With RPA@r²SCAN, we obtain for Zr3Si3N8 in No. 166 a formation energy from the elements of -1.00 eV atom⁻¹.

With LDA (VWN), we obtain for Ta2V3Mn in No. 166 a DOS near E_F (about ±0.2 eV) of 0.485 states/eV per atom.

Calculations on KSrHgAs in F-43m with PET-MAD-S 1.6 (machine-learned potential) yield a lowest optical phonon frequency at Γ (imaginary shown as negative) of 54.15 cm-1.

With Stillinger-Weber (force field), we obtain for ordered Cd0.2Zn0.8S0.2Te0.8 in No. 82 a K_0 of 68 GPa.

With r²SCANh, we obtain for InAlPAs in Pmm2 (-1.2% biaxial strain in the (010) plane) a computed band gap E_g of 1.86 eV.

With r²SCAN+rVV10, we obtain for ZnO in F-43m (-0.8% uniaxial strain along [110]) a volume per atom of 11.7 Å³ per atom. Experiment gives unstrained ZnO (P63mc) a volume of 11.90 Å³/atom (298 K, diffraction).

Calculations on NaBaScWO6 in No. 216 with hybrid DFT (HSE06) yield a volume per atom of 13.0 Å³ per atom.

With DFT (PBEsol), we obtain for NiTeSe in No. 156 (at the lattice parameters of PdTeSe) a bulk resistivity × MFP, basal plane of 14.28 10⁻¹⁶ Ω m² and a ρ_0 × λ (∥ c) of 17.94 10⁻¹⁶ Ω m².

With optPBE-vdW, we obtain for AgBi3S6 in No. 2 a lowest optical phonon frequency at Γ (imaginary shown as negative) of 28.56 cm-1.

Calculations on Sr4MgAg in No. 123 (at the lattice parameters of Ca4MgAg) with DFT (r2SCAN) yield a mean nearest-neighbor separation of 3.310 Å and an average first-shell bond length around the Sr site of 3.609 Å.

Calculations on Sc2HfGa in No. 123 with hybrid DFT (HSE06) yield a lowest optical phonon frequency at Γ (imaginary shown as negative) of 100.7 cm-1.

With TM, we obtain for Mg3Ti2 in No. 166 a formation energy from the elements of 0.06 eV atom⁻¹.